First-principles data

HSE12 run on PtGe2 (Pnnm), +1.2% uniaxial strain along [001] finished: atomic volume = 18 Å³ per atom; vs experimental value: unstrained PtGe2 (Pnnm): volume 17.39 Å³/atom (diffraction)
WC run on tetragonal SbAsO4 (I41/a, no. 88) finished: atomic volume = 12 Å³ per atom; vs experimental value: SbAsO4 (P21/m): volume 14.65 Å³/atom (diffraction)
BEEF-vdW run on monoclinic BaMgPdZn (Cm, no. 8) finished: atomic volume = 27 Å³ per atom
r²SCAN run on orthorhombic Ba3CaTe4 (Cmmm, no. 65) finished: atomic volume = 41 Å³ per atom